DFT results

La2YSb3O8I2 in I4mm was studied in PBEsol, where its volume equals 18.0 Å³/atom.

Within PBEsol, magnesium niobium nitride (Mg2NbN3) in C2/c is found to have a volume of 12.2 Å³/atom.

Sn3Ge3Se3STe2 in Cm was studied in PBEsol, where its volume equals 25.2 Å³/atom.

the Ta-Rh-Ni compound Ta2RhNi8 in P-1 was studied in PBEsol, where its volume equals 11.8 Å³/atom.

the Pd-Zn-Ag compound Pd10ZnAg in C2/m was studied in MACE-MPA-0 (machine-learned potential), where its volume equals 15.6 Å³/atom.

the Mn-Ni-Pd-Cu compound Mn4Ni5PdCu2 in I4mm was studied in MACE-MPA-0 (machine-learned potential), where its volume equals 12.6 Å³/atom.

InO in I4/mmm was studied in SG4, where its volume equals 18.2 Å³/atom.

Within r2SCAN, CaAuAgIn in F-43m is found to have a volume of 21.3 Å³/atom.

CsKRb2Ca4As4 in I4mm was studied in PET-OMAD-S (machine-learned potential), where its volume equals 34.1 Å³/atom.

Within r2SCAN, RuCo4Ag3 in P1 (remark: doubtful: it relaxed to a cell whose proportions differ from the given one's by over 8%) is found to have a volume of 13.9 Å³/atom.

Sr4Cu2Al3 in C2/m was studied in r2SCAN, where its volume equals 28.3 Å³/atom.

Within PBEsol, ordered Zn2Si2Bi3Sb0.5P0.5 in P1 is found to have a volume of 28.0 Å³/atom.

Hg3STe2 in Cm was studied in mBEEF, where its volume equals 31.8 Å³/atom.

AgCdHgBSe4 in I-4 was studied in PBEsol, where its volume equals 23.4 Å³/atom.

strontium thallium oxide (SrTl2O2) in R-3m was studied in vdW-DF3-opt1, where its volume equals 20.4 Å³/atom.

Within LDA+SOC, sodium lithium lanthanum phosphide (NaLi2LaP2) in P-3m1 is found to have a volume of 18.0 Å³/atom.

Within r2SCAN, ordered Hf0.75Zr0.25PdGe in Pm is found to have a volume of 16.9 Å³/atom.

Within PET-OMat-S (machine-learned potential), ZrNbFe2AsP in Pmn2_1 is found to have a volume of 14.0 Å³/atom.

the Nb-Pt-Al compound Nb2PtAl3 in P6_3/mmc was studied in PBEsol, where its volume equals 15.4 Å³/atom.

Within MACE-MPA-0 (machine-learned potential), calcium vanadium nitride (Ca3VN3) in Cmcm is found to have a volume of 16.0 Å³/atom. Measurements on it find a volume of 16.02 Å³/atom (diffraction).

Within PET-OMat-S (machine-learned potential), magnesium beryllium cadmium telluride (MgBeCd2Te4) in Cm is found to have a volume of 32.1 Å³/atom.

Within PBEsol, beryllium cadmium mercury sulfide (BeCdHg3S5) in P1 is found to have a volume of 22.4 Å³/atom.

SmCo2B2 in I4/mmm was studied in r2SCAN, where its volume equals 12.6 Å³/atom.

Ta2V2CN3 in P3m1 was studied in r2SCAN, where its volume equals 12.0 Å³/atom.